{"formula": "U2V", "sg": "P6/mmm", "xc": "GGA-PBE", "V/N [Å3/atom]": 17.4}
{"formula": "PbHg3Br5", "sg": "I4/mmm", "xc": "r²SCAN+rVV10", "V/N [Å3/atom]": 30.5}
{"formula": "KAg2SbS4", "sg": "I-42m", "xc": "HSEsol", "V/N [Å3/atom]": 24.8, "experiment": "volume = 25.01 Å³/atom (diffraction)"}
{"formula": "KRuO2F", "sg": "I41/a", "xc": "r²SCAN", "V/N [Å3/atom]": 14.3}
{"formula": "CsMnTe2", "sg": "I-4m2", "xc": "HSE", "V/N [Å3/atom]": 39.0}
{"formula": "(H3O)HS2O3Cl4", "sg": "P21", "xc": "r²SCAN+D4", "V/N [Å3/atom]": 18.6}
{"formula": "magnesium disulfate", "sg": "P-1", "xc": "r²SCAN", "V/N [Å3/atom]": 13.3}
{"formula": "SrRh4Sn2", "sg": "I4/mcm", "xc": "GGA-PBE", "V/N [Å3/atom]": 19.9}
{"formula": "RbTl3Te4", "sg": "C2", "xc": "r²SCAN", "V/N [Å3/atom]": 36.1}
{"formula": "CuCrZrSe4", "sg": "P4122", "xc": "r²SCAN+rVV10", "V/N [Å3/atom]": 21.6}
{"formula": "ε-bismuth trioxide", "sg": "Pccn", "xc": "r²SCAN+D4", "V/N [Å3/atom]": 17.6, "experiment": "volume = 17.62 Å³/atom (293 K, diffraction)"}
{"formula": "titanium oxydifluoride", "sg": "P3121", "xc": "GGA-PBE", "V/N [Å3/atom]": 14.3}
{"formula": "Rb3RhO3", "sg": "Cmcm", "xc": "r²SCAN", "V/N [Å3/atom]": 22.6}
{"formula": "Rb3BP2", "sg": "C2/c", "xc": "r²SCAN", "V/N [Å3/atom]": 32.6, "experiment": "volume = 32.33 Å³/atom (diffraction)"}
{"formula": "Mn5VO8", "sg": "C2/m", "xc": "r²SCAN+U", "V/N [Å3/atom]": 11.2}
{"formula": "trichloroamine", "sg": "Cmc21", "xc": "HSE06+D3", "V/N [Å3/atom]": 24.9}
{"formula": "CuCoF6", "sg": "P2/c", "xc": "r²SCAN+U", "V/N [Å3/atom]": 11.5}
{"formula": "Ba2BiInS5", "sg": "Cmc21", "xc": "r²SCAN+rVV10", "V/N [Å3/atom]": 27.2, "experiment": "volume = 27.36 Å³/atom (293 K, diffraction)"}
{"formula": "Na3CoFeO4", "sg": "C2", "xc": "r²SCAN", "V/N [Å3/atom]": 12.4}
{"formula": "RbSm2CuSe4", "sg": "Cmcm", "xc": "GGA-PBE", "V/N [Å3/atom]": 27.9, "experiment": "volume = 27.01 Å³/atom (diffraction)"}
{"formula": "europous sulfate", "sg": "P21/m", "xc": "r²SCAN", "V/N [Å3/atom]": 12.9}
{"formula": "Ba4Cu3FeO8", "sg": "P42/mmc", "xc": "r²SCAN", "V/N [Å3/atom]": 15.4}
{"formula": "MnVO3", "sg": "R-3", "xc": "r²SCAN", "V/N [Å3/atom]": 10.4}
{"formula": "Pd6Sn2Si", "sg": "P-62m", "xc": "r²SCAN", "V/N [Å3/atom]": 16.1}